Calculated properties

| compound | space group | system | method | result | experimental value |
|---|---|---|---|---|---|
| hexagonal potassium disulfide (K₂S₂) | P6₃/mmc | - | HSEsol | formation energy per atom -1.03 eV/atom | K2S2 (P-62m): formation enthalpy = -432 kJ/mol (powder, 298.15 K, National Bureau of Standards selected value from evaluated thermochemical measurements) |
| trigonal U₂O₂Se | P-3m1 | - | r²SCAN | theoretical band-gap energy 0.00 eV | - |
| tetragonal Ac₂NiTcO₆ | P4/mbm | double counting: following, kelvin: 600 | PBEsol+DMFT at 600 K | magnetic-ion share of the DOS at whichever edge of that gap has the smaller share 43 % | - |
| orthorhombic indium antimonide (InSb) | Pmma | - | r²SCAN | formation energy per atom 0.01 eV/atom | InSb (cubic, F-43m): formation enthalpy = -30.5 kJ/mol (298 K) |
| monoclinic NaGe₂VO₆ | C2/c | - | r2SCAN+U | calculated density 4.52 g/cm3 | - |
| NiP2 | Pnnm | - | GGA-PBE | calculated density 4.79 g/cm3; energy above the convex hull of competing phases -32 meV per atom; cohesive energy of the solid 4.31 eV/atom; electronic DOS g(EF) 0.24 per eV per atom | NiP2 (phase not stated): density = 4.7 g/cm³ (synthesised at 65 kbar) |
| orthorhombic disilicon dinitride oxide (Si₂ON₂) | Cmc2₁ | - | r²SCAN | formation energy per atom -1.79 eV/atom | formation enthalpy = -925 kJ/mol (sinoite, 298.15 K) |
| monoclinic RbRh₂O₄ | P2/m | - | r²SCAN | volume 15.3 A^3/atom | - |
| NaSrAgC4 | I4mm | - | r²SCAN | calculated density 3.14 g/cm3; energy above the convex hull of competing phases 320 meV per atom; cohesive energy of the solid 4.95 eV/atom | - |
| KNaNi2O4 | C2/m | double counting: following, kelvin: 600 | PBEsol+DMFT at 600 K, paramagnetic | paramagnetic DFT+DMFT gap 0.3 eV; maximum persistent local magnetic moment along one axis in the paramagnetic state (DMFT) 1.0 μB; largest instantaneous local magnetic moment along one axis from DMFT 1.36 μB | - |
| orthorhombic In₂BrCl | Amm2 | - | HSEsol | theoretical min. direct gap 1.63 eV; calculated density 4.82 g/cm3; energy above the convex hull of competing phases 11 meV per atom | - |
| tetragonal cobalt(II) selenide | P4/nmm | - | r2SCAN+rVV10 | site magnetic moment (max.) 1.59 μB; net magnetization 0.00 T; magnitude of the spin polarisation of the Fermi-level density of states 0.0 %; E(lowest non-FM order) − E(FM) -74 meV per magnetic atom | - |
| orthorhombic Fe₂VO₅ | Cmc2₁ | - | r2SCAN+U | site magnetic moment (max.) 3.91 μB; net magnetization 0.00 T; E(lowest non-FM order) − E(FM) -97 meV per magnetic atom | - |
| LaEuO2I2 | Pmma | - | r²SCAN | formation energy per atom -2.77 eV/atom | - |
| cubic Mg₃ZnSe₄ | P-43m | - | HSEsol | volume 25.0 A^3/atom | - |
| orthorhombic aluminium oxychloride (AlOCl) | Pca2₁ | - | r2SCAN+rVV10 | calculated density 2.37 g/cm3; energy above the convex hull of competing phases 39 meV per atom; cohesive energy of the solid 5.29 eV/atom | AlOCl (Pmmn): density = 2.6 g/cm³ (powder, X-ray density, X-ray diffraction) |
| MnScTaO5 | Cmc21 | - | GGA-PBE | formation energy per atom -2.71 eV/atom | - |
| orthorhombic iron(II) oxide (FeO) | Ama2 | - | r2SCAN+U | magnetic moment 0.00 μB per atom | - |
| NiAs-type MnO | P63/mmc | - | HSE | volume 10.9 A^3/atom | MnO (Fm-3m): volume = 10.98 Å³/atom (diffraction) |
| tetragonal HgZnO₂ | I-4m2 | - | r²SCAN | volume 16.4 A^3/atom | - |
| monoclinic barium titanium sulfide (BaTiS₃) | Cm | - | r²SCAN | calculated density 4.03 g/cm3; energy above the convex hull of competing phases 12 meV per atom; cohesive energy of the solid 5.04 eV/atom | - |
| monoclinic magnesium indium selenide (MgIn₂Se₄) | P2₁/m | - | r²SCAN | calculated density 4.80 g/cm3; energy above the convex hull of competing phases 26 meV per atom; cohesive energy of the solid 3.28 eV/atom | - |
| tetragonal NdMg₇ | P4/mmm | - | GGA-PBE | formation energy per atom -0.05 eV/atom | - |
| Ac2MgVO6 | Pmna | - | PBE+U | site magnetic moment (max.) 0.76 μB; net magnetization 0.00 T; E(lowest non-FM order) − E(FM) -36 meV per magnetic atom | - |